We ran PBEsol on AuCd$_{5}$ [P2$_{1}$/m] and found that its cell volume per atom is 19.9 Å³ per atom.
We ran r2SCAN on Ta5W3 [R32] (+2% uniaxial strain along [0001]) and found that its cell volume per atom is 17.7 Å³ per atom.
We ran MACE-MPA-0 (machine-learned potential) on Sr$_{2}$PtNiO$_{6}$ [R$\bar{3}$] and found that its cell volume per atom is 12.8 Å³ per atom.
When monoclinic Cu₂GeS₂Te₂Zn [C2, #5] (+2.4% biaxial strain in the (001) plane) is calculated with r2SCAN, the cell volume per atom is 23.1 Å³ per atom.
When ZnSi$_{2}$O$_{5}$ [C2/c] is calculated with PBEsol, the cell volume per atom is 10.0 Å³ per atom.
We ran PBEsol on LuHfZr$_{2}$N$_{4}$ [P2/m] and found that its cell volume per atom is 11.9 Å³ per atom.
When Pb$_{2}$Ti$_{4}$O$_{9}$F$_{2}$ [C2/m] is calculated with r2SCAN, the cell volume per atom is 12.5 Å³ per atom.
When BaZnO2 [P4/nmm] is calculated with BEEF-vdW, the cell volume per atom is 15.8 Å³ per atom. Experimentally, BaZnO2 (P3121) has a volume of 16.84 Å³/atom (diffraction).